{"compound": "Al2GaN3", "space_group": "P-3m1", "method": "DFT (PBEsol)", "CBM effective mass [m_e]": 0.35}
{"compound": "B2 cesium bromide", "system": "pressurized to 8 GPa", "method": "DFT (PBEsol)", "CBM effective mass [m_e]": 0.43}
{"compound": "rutile MgF2", "space_group": "P42/mnm", "method": "LAK", "CBM effective mass [m_e]": 0.52}
{"compound": "GaAlSb2", "space_group": "P-4m2", "system": "-1.2% biaxial strain parallel to (001)", "method": "rSCAN", "CBM effective mass [m_e]": 0.13}
{"compound": "GeSiO4", "space_group": "I-4", "method": "DFT (PBE)", "CBM effective mass [m_e]": 0.57}
{"compound": "zinc-blende ZnS", "measured": "electron mass = 0.2 m_e (infrared cyclotron resonance in pulsed fields)", "method": "PBEsol+D3", "CBM effective mass [m_e]": 0.17}
{"compound": "CaCdC2O6", "space_group": "R-3", "system": "in the CaMgC2O6 lattice", "method": "r2SCAN meta-GGA", "CBM effective mass [m_e]": 1.03}
{"compound": "BaAgTeF", "space_group": "P4/nmm", "method": "r2SCAN meta-GGA", "CBM effective mass [m_e]": 0.31}
{"compound": "rhombohedral perovskite potassium niobate", "system": "pressurized to 4 GPa", "method": "WC", "CBM effective mass [m_e]": 0.55}
{"compound": "zinc-blende aluminum phosphide", "system": "+0.5% biaxial strain parallel to (001)", "method": "DFT (PBE)", "remark": "doubtful: the result may have an error that comes from the set-up or the analysis", "CBM effective mass [m_e]": 0.34}
{"compound": "cubic zinc selenide", "measured": "electron mass = 0.13 m_e", "method": "DFT-LDA", "CBM effective mass [m_e]": 0.08}
{"compound": "YScIn2N4", "space_group": "P4mm", "method": "SCAN", "CBM effective mass [m_e]": 0.35}
{"compound": "Sc2AlN3", "space_group": "I4/mmm", "system": "+4.5% axial strain in the [001] direction", "method": "TASK", "CBM effective mass [m_e]": 0.27}
{"compound": "lead bromochloride", "space_group": "P4/nmm", "method": "DFT (PBEsol)", "remark": "doubtful", "CBM effective mass [m_e]": 0.46}
{"compound": "InGa2AlP4", "space_group": "P-4m2", "method": "PBE+D3", "remark": "doubtful", "CBM effective mass [m_e]": 0.14}
{"compound": "TiSi3C4", "space_group": "P-4m2", "system": "+2% biaxial strain in the (001) plane", "method": "r2SCAN meta-GGA", "CBM effective mass [m_e]": 0.38}
{"compound": "TiOS", "space_group": "P213", "method": "mBJ", "CBM effective mass [m_e]": 1.42}
{"compound": "CaBe2Sb2", "space_group": "P-3m1", "method": "r2SCAN+D3(BJ)", "CBM effective mass [m_e]": 0.33}
{"compound": "TiSiC2", "space_group": "P3m1", "system": "+1% axial strain in the [0001] direction", "method": "GLLB-SC", "remark": "doubtful", "CBM effective mass [m_e]": 0.36}
{"compound": "delafossite silver indium oxide", "system": "+1% biaxial strain parallel to (0001)", "method": "SCAN", "CBM effective mass [m_e]": 0.32}
{"compound": "SrGaSiH", "space_group": "P3m1", "method": "LAK", "CBM effective mass [m_e]": 0.29}
{"compound": "BaAlGeH", "space_group": "P3m1", "system": "+1% biaxial strain parallel to (0001)", "method": "r2SCAN meta-GGA", "CBM effective mass [m_e]": 0.43}
{"compound": "AlB2N3", "space_group": "I-4m2", "system": "-0.8% biaxial strain parallel to (001)", "method": "PBE+D3(BJ)", "CBM effective mass [m_e]": 0.44}
{"compound": "Cd3HgS4", "space_group": "P-4m2", "method": "r2SCAN+D3(BJ)", "CBM effective mass [m_e]": 0.12}
{"compound": "CsO3Cl", "space_group": "R3m", "method": "DFT-LDA", "CBM effective mass [m_e]": 1.49}
{"compound": "zinc germanium nitride", "space_group": "R-3m", "method": "PBEsol+D3", "CBM effective mass [m_e]": 0.41}
{"compound": "Cd2SSe", "space_group": "P-4m2", "system": "-1% axial strain in the [001] direction", "method": "rev-vdW-DF2", "CBM effective mass [m_e]": 0.07}
{"compound": "LiF", "space_group": "Fm-3m", "system": "+1% uniaxial strain along [001]", "method": "DFT (PBE)", "CBM effective mass [m_e]": 0.81}
{"compound": "Cs2GeCl6", "space_group": "Fm-3m", "method": "DFT (PBEsol)", "CBM effective mass [m_e]": 0.62}
{"compound": "InPS4", "space_group": "I-4", "method": "DFT (PBEsol)", "CBM effective mass [m_e]": 0.35}
{"compound": "Ba3Al3SiGe2H3", "space_group": "R3", "method": "r2SCAN+D3(BJ)", "CBM effective mass [m_e]": 0.26}
{"compound": "sodium selenide", "space_group": "Fm-3m", "system": "in the Na2S lattice", "method": "r2SCAN meta-GGA", "CBM effective mass [m_e]": 0.26}